manganese cobalt nitride (MnCoN2) (space group P-4m2) ((1+1) SL) was studied in DFT-r2SCAN (remark: doubtful), where its enthalpy of formation equals -0.2 eV per atom.
Within DFT-PBEsol, alpha-titanium is found to have a cell volume per atom of 17 A^3/atom. Experimentally, it has a volume of 17.64 Å³/atom (diffraction).